First-principles data

AuCsSb (space group No. 12); r2SCAN; average volume per atom: 36.2 A^3/atom
CaAl2S4 (space group I-4); PBE; average volume per atom: 23.8 A^3/atom
Au3Mn (space group No. 59); r2SCAN; average volume per atom: 17.0 A^3/atom
FeMoO7V (space group No. 2); r2SCAN; average volume per atom: 14.3 A^3/atom; vs experiment: volume = 14.30 Å³/atom (153 K, diffraction)
BaMn3O6 (space group C2/m); r2SCAN; average volume per atom: 11.5 A^3/atom
Br2Cr (space group No. 58); r2SCAN+U+rVV10; average volume per atom: 26.8 A^3/atom
FeNaNdO6W (space group No. 4); r2SCAN+U; average volume per atom: 12.1 A^3/atom
double perovskite Ca2NiO6W; r2SCAN+U; average volume per atom: 11.5 A^3/atom; vs experiment: volume = 11.50 Å³/atom (diffraction)
Ru3Sn2Ti (space group No. 164); r2SCAN; average volume per atom: 15.7 A^3/atom
CsHg2 (space group I4/mcm); r2SCAN; average volume per atom: 41.8 A^3/atom
K3N5O2 (space group No. 2); r2SCAN; average volume per atom: 17.1 A^3/atom
Cs3Sb2I9 (space group P-3m1); PBE; average volume per atom: 49.6 A^3/atom; vs experiment: volume = 45.73 Å³/atom (diffraction)
LiNiRh2 (space group No. 44); r2SCAN; average volume per atom: 12.5 A^3/atom
LiCdSb (space group F-43m); r2SCAN; average volume per atom: 24.9 A^3/atom
BaFFeO2 (space group No. 28); r2SCAN; average volume per atom: 13.3 A^3/atom
ScTiAl4 (space group F-43m); r2SCAN; average volume per atom: 16.9 A^3/atom